[HISS] C38H52N2O2 in P-1, #2: computed band-gap energy = 2.96 eV
[SCAN] TaW3C2N2 in Cm, #8, -1.6% uniaxial strain parallel to [001]: computed band-gap energy = 0.00 eV
[BEEF-vdW] ZrGeSi4N8 in I-4: computed band-gap energy = 2.34 eV
[SOGGA] ordered Ni2In0.5Ga2.5 in Cm, #8: computed band-gap energy = 0.00 eV
[HSE06] Zn3GeS2Se2 in Cmmm: computed band-gap energy = 0.00 eV
[LDA] Cr7Sn in Pm-3, #200: computed band-gap energy = 0.00 eV
[HSE06] InAlWO6 in P-31c, +2.4% biaxial strain in the (11-20) plane: computed band-gap energy = 3.91 eV
[HSE06] Mn4Co3Ni in Amm2, #38, with the lattice vectors of Ti4Co3Ni: computed band-gap energy = 0.00 eV
[HSE06] AgCrP2S6 in P2/c, +2.4% uniaxial strain along [001], other dimensions held (remark: not the ground state; doubtful: the step to a band edge, which was taken from another method's bands, may not hold here): computed band-gap energy = 2.02 eV [experiment: unstrained AgCrP2S6 (P2/c): optical gap = 1.32 eV (300 K, absorption onset from transmission and reflection)]
[B1WC] indium orthovanadate in I4_1/a, #88, +3% shear, axes [100] and [001]: computed band-gap energy = 3.03 eV
[PBEsol] Ti4Ru3Cu in Pmmm, #47: computed band-gap energy = 0.00 eV
[HSE06] zinc monoselenide in P4_2/mnm, #136: computed band-gap energy = 2.47 eV [experiment: ZnSe (F-43m): band gap = 2.69 eV (direct)]
[PBEsol+SOC] TiMnPt2 in P4/mmm, #123: computed band-gap energy = 0.00 eV
[PBEsol] AgCdGaTe2Se in Cc, #9, +3% (100) biaxial strain, out-of-plane dimension fixed (remark: doubtful: the gap is so narrow that the bands may be crossed or inverted): computed band-gap energy = 0.05 eV
[PBEsol+DMFT] Ti3Cu4 in I4/mmm, #139, -0.8% uniaxial strain parallel to [001]: computed band-gap energy = 0.00 eV
[HSE06@PBE] Hf2N2O in C2/m, #12, +2% (001) biaxial strain, out-of-plane dimension fixed: computed band-gap energy = 3.25 eV
[PBEsol] Ag2B2SSe3 in P1, #1, P1-ordered, unlike-pair fraction 50%: computed band-gap energy = 1.58 eV
[r²SCAN] ZnBi2 in P-3m1, #164: computed band-gap energy = 0.00 eV
[HSE06] ZrFe4Al8 in I4/mmm, at 5 GPa: computed band-gap energy = 0.00 eV
[HSE06] La3Pt2O7 in I4/mmm, #139, with the lattice vectors of La3Ni2O7: computed band-gap energy = 0.00 eV
[PBEsol] CdBiSeS in R3m, #160: computed band-gap energy = 0.00 eV
[GW (G₀W₀@r2SCAN)] BiAlPAs in Cm: computed band-gap energy = 0.46 eV
[HSE06] CdIn2SiO6 in R3, #146: computed band-gap energy = 2.92 eV
[HSE06] ordered Mg0.5Zn0.5O in I-42d, #122, +1.5% equibiaxial strain in (001): computed band-gap energy = 3.64 eV [experiment: Mg0.5Zn0.5O (alloy): band gap = 4.5 eV (film)]
[PBEsol] Pb5Ge6C in Pm, #6, with the lattice vectors of Sn5Ge6C: computed band-gap energy = 0.00 eV
[HSE06] Tl2FeFCl3 in Immm, #71 (remark: not the ground state): computed band-gap energy = 2.63 eV
[GW (G₀W₀@r2SCAN)] SnSb2Te4 in R-3m, #166, +1.5% uniaxial strain parallel to [1-100] (remark: doubtful): computed band-gap energy = 0.38 eV
[LDA] Hg3STe2 in P3m1: computed band-gap energy = 0.00 eV
[HISS] nickel(IV) oxide in I4_1/amd, #141 (remark: doubtful): computed band-gap energy = 0.37 eV
[HSE12] PbHgS2 in P3m1, #156: computed band-gap energy = 1.61 eV
[HSEsol] Li9NSe3 in Pm-3m, #221, with the lattice vectors of Li9NS3: computed band-gap energy = 3.08 eV
[PBEsol] hexagonal perovskite barium nickel trioxide: computed band-gap energy = 1.04 eV